DFT results

According to r²SCAN+D3(BJ), Nb2CS2 in R-3m (+0.8% uniaxial strain along [11-20]) has a volume of 15.8 Å³/atom. Experimentally, unstrained Nb2CS2 (R-3m) has a volume of 15.76 Å³/atom (diffraction).
According to PBEsol, Zr2MoGe2 in P4/mbm has a volume of 17.4 Å³/atom.
At the LDA level, IrPt3 in Pm-3m shows a volume of 14.5 Å³/atom.
At the PBEsol level, orthorhombic SrHgGeSe<sub>4</sub> in Ama2, orthorhombic (at 2 GPa) shows a volume of 25.9 Å³/atom. Experimentally, SrHgGeSe4 (Ama2) at ambient pressure has a volume of 27.61 Å³/atom (293 K, diffraction).
At the PBEsol level, Ba4Hf3O10 in I4/mmm (-1% uniaxial strain along [001]) shows a volume of 15.0 Å³/atom.
According to MACE-MPA-0 (machine-learned potential), Sc5Co4Pd in P4/mmm has a volume of 15.8 Å³/atom.
At the PET-OMat-S (machine-learned potential) level, orthorhombic Sc<sub>2</sub>Ni<sub>2</sub>Ge<sub>3</sub> in Cmcm, orthorhombic (-1.5% biaxial strain in the (001) plane) shows a volume of 15.7 Å³/atom.
According to r2SCAN, triclinic Y<sub>2</sub>Au<sub>2</sub>ZnHg<sub>2</sub> in P-1, triclinic (P-1 order with 25% unlike pairs) has a volume of 21.7 Å³/atom.
According to WC, B2 MnPd in Pm-3m (remark: not the ground state) has a volume of 14.6 Å³/atom. As measured, it has a volume of 15.63 Å³/atom (diffraction).
According to PBEsol, monoclinic Mg<sub>2</sub>ZnHg<sub>9</sub>S<sub>6</sub>Te<sub>6</sub> in Cm, monoclinic has a volume of 28.9 Å³/atom.
According to vdW-DF-C09, hexagonal MgZnSSe in P6<sub>3</sub>mc, hexagonal has a volume of 23.1 Å³/atom.
According to r2SCAN, hexagonal V<sub>3</sub>N in P6<sub>3</sub>22, hexagonal has a volume of 11.4 Å³/atom.
According to PBEsol, rhombohedral SrNiZnSi in R3m, rhombohedral has a volume of 19.5 Å³/atom.
According to PBEsol, orthorhombic Co<sub>4</sub>Ni in Immm, orthorhombic (-2% biaxial strain in the (100) plane) has a volume of 10.1 Å³/atom.
According to PBEsol, tetragonal In<sub>4</sub>MnPd<sub>5</sub> in P4/mmm, tetragonal (remark: not the ground state) has a volume of 16.5 Å³/atom.
At the PBEsol level, tetragonal MgSc<sub>4</sub>Al<sub>5</sub> in P4/mmm, tetragonal shows a volume of 18.8 Å³/atom.